With PBEsol, we obtain for AlZrTa [Cmme, #67] a theoretical density of 8.914 g cm⁻³, a nearest-neighbor distance averaged over all atoms of 2.787 angstrom, a cell parameter a of 3.581 angstrom, a cell length b of 4.683 angstrom, a unit-cell edge length c of 13.29 angstrom and a mean distance d_avg of the 14 nearest atoms from the Al site of 3.054 angstrom.

Calculations on AlB2N3 [Cmc2_1, #36] (at 4 GPa) with HSE06 yield a calculated Eg^dir of 6.085 eV.

With SCAN+rVV10, we obtain for TiSTe [P6_3mc, #186] a calculated bandgap of 0.00 eV.

Calculations on NbPtSi [P6_3mc, #186] (on the lattice of HfPtSi) with r2SCAN yield a ρ × λ parallel to the c axis of 10.36 10⁻¹⁶ Ω m².

With PBEsol+DMFT, we obtain for NiCuTe [F-43m, #216] a largest long-lived d-shell local moment in the paramagnetic state of 0.075 Bohr magnetons, an instantaneous d-shell moment (maximum over sites) of 0.928 Bohr magnetons and a mass enhancement m*/m of 1.206.

With r²SCAN+D3(BJ), we obtain for Mg2HfO4 [C2/m] a frequency of the lowest Γ-point optical mode (negative values denote imaginary frequencies) of 143.9 cm^-1, a relative permittivity εr (electronic contribution, averaged over directions) of 3.202 and a static refractive index n(0) averaged over directions of 1.789.

With HSE06, we obtain for Hf2NbV5S12 [P1, #1] (+3.6% biaxial strain in the (001) plane) a V/N of 20.9 Å³ per atom.

With r2SCAN, we obtain for Ca2MgS3 [Cc, #9] a static k value of 6.2.

Calculations on NaBaAgSnTe3S [P1, #1] with PBEsol yield a hole effective mass (harmonic mean over directions) of 0.777 m0, an isotropic shear modulus μ (Hill approximation) of 11.22 GPa, an aggregate Young's modulus Y (VRH) of 29.24 GPa, a highest Gamma-point phonon wavenumber of the calculated cell of 312.7 cm^-1, a polycrystalline Poisson's ratio ν (Hill average) of 0.303 and a polycrystalline longitudinal elastic wave velocity vl of 2.730 km/s.

In experiments on unstrained BaO2 (I4/mmm), the highest zone-centre phonon is 843 cm⁻¹ (powder, Raman). With PBEsol, we obtain for tetragonal barium peroxide [I4/mmm, #139] (+3% shear strain between [001] and [110]) (remark: without LO-TO splitting) an ω_max(Γ) of 920 cm^-1.

With r2SCAN, we obtain for Fe3CoNi2Zn2N2 [Fmmm, #69] a V/N of 10.7 Å³ per atom.

With PET-OMAD-S (machine-learned potential), we obtain for ordered Hf0.25Zr0.5Ti0.25O2 [Cmm2, #35] a V/N of 12.0 Å³ per atom.